First-principles data

formula; space group; case; functional; remark; result; experiment
C54 TiSi2; Fddd; -2.4% uniaxial strain along [100]; GGA-PBEsol; without LO-TO splitting; highest optical phonon frequency at Γ 446 cm⁻¹; -
chalcopyrite LiGaSe₂; -; -; HSE06 hybrid DFT; -; electron effective mass m* 0.26 m0; -
K₂Na₂MgZn₃P₄; Fmm2; -; HSE06 hybrid DFT; -; "cell length a 8.324 Å; unit cell dimension b 8.361 Å; unit cell dimension c 15.11 Å; D_calc 2.959 g cm⁻³; nearest-neighbor distance averaged over all atoms 2.712 Å; minimum first-shell coordination distance d_min of P 2.478 Å"; -
W₃Te₄S₂; P1; -; rVV10; doubtful; electron effective mass m* 0.72 m0; -
ZrAl₂Ge; I4/mmm; -; GGA-PBEsol; without LO-TO splitting; highest optical phonon frequency at Γ 317 cm⁻¹; -
InGaPSb; P2₁/m; -; r2SCAN meta-GGA; without LO-TO splitting; highest optical phonon frequency at Γ 325 cm⁻¹; -
Gd₃YO; Pm3̄m; at 0.5 GPa; HSE12s; without LO-TO splitting; highest optical phonon frequency at Γ 213 cm⁻¹; -
HgCdS₂; P3m1; -; GGA-PBEsol; -; "second-order elastic constant C33 93.59 GPa; second-order elastic constant C44 13.85 GPa; Poisson's ratio from the Hill-averaged bulk and shear moduli 0.376; longitudinal sound speed in the polycrystalline material 3.645 km s⁻¹; speed of sound (shear waves, polycrystal) 1.626 km s⁻¹; Debye temperature from elastic wave velocities 186.4 K"; -
MoW₃Se₈; P6̄m2; -; rVV10; -; lowest Γ-point phonon frequency excluding acoustic modes (imaginary reported as negative) 90.61 cm⁻¹; -
AlTaO4; I41md; -; MN12-SX; -; theoretical smallest direct gap 4.523 eV; -
Rb₂CaPbO₄; P2/m; -; r2SCAN meta-GGA; -; "directionally averaged hole effective mass (harmonic mean) 1.465 m0; highest zone-center phonon frequency of the computed cell 461.7 cm⁻¹"; -
Sr₂PtAl; R3m; -; GGA-PBEsol; -; volume per atom 32.8 Å³/atom; -
Ca2Si; Fm-3m; +4.5% uniaxial strain along [001]; DFT-LDA; -; volume per atom 29.6 Å³/atom; -
BaHfBi₂; R3̄m; -; r2SCAN meta-GGA; -; lowest Γ-point phonon frequency excluding acoustic modes (imaginary reported as negative) 70.97 cm⁻¹; -
LiAu₂BiCl₆; R3̄; -; r²SCAN+D4; -; "mean high-frequency relative permittivity 4.418; static refractive index n(0) averaged over directions 2.102; birefringence (n_e − n_o) -0.248"; -
AgZn₂AlTe₄; I4̄2m; at 1.5 GPa; GGA-PBEsol; without LO-TO splitting; highest optical phonon frequency at Γ 323 cm⁻¹; -
Hf₄C₃N; P4/mmm; -; PET-MAD-S 1.6 (machine-learned potential); -; bulk modulus K 222 GPa; -
V4SnN2O; P-6m2; -; GGA-PBEsol; -; "second-order elastic constant C33 327.1 GPa; second-order elastic constant C44 58.97 GPa; Poisson's ratio from the Hill-averaged bulk and shear moduli 0.402; longitudinal sound speed in the polycrystalline material 6.109 km s⁻¹; speed of sound (shear waves, polycrystal) 2.473 km s⁻¹; Debye temperature from elastic wave velocities 376.3 K"; -
Ir₅Ru; P4/mmm; -; r2SCAN meta-GGA; -; ρ(300 K) 6.3 μΩ cm; -
TiCoCuAl; Pmm2; -; EAM (force field); doubtful: it relaxed to a cell whose proportions differ from the given one's by over 8%; lowest Γ-point phonon frequency excluding acoustic modes (imaginary reported as negative) 101.1 cm⁻¹; -
Co₂C; Pnnm; -; r²SCAN+rVV10; -; volume per atom 8.8 Å³/atom; volume 9.38 Å³/atom (diffraction)
KIO3; P63; -; HSE06+BSE; -; "ground-state direct-exciton binding energy 3.239 eV; lowest bright exciton energy 3.269 eV; real part of the complex refractive index at 589 nm with excitonic effects 1.682"; KIO3 (monoclinic): refractive index 1.7 (single crystal, at 589 nm, least principal value)
Lu₄O; Pm3̄m; -; MACE-MPA-0 (machine-learned potential); -; "longitudinal sound speed in the polycrystalline material 3.058 km s⁻¹; speed of sound (shear waves, polycrystal) 1.628 km s⁻¹; Debye temperature from elastic wave velocities 191.0 K"; -
BaSr₂Ca₃As₆; R32; -; HSE06 hybrid DFT; -; formation energy per atom -1.21 eV atom⁻¹; -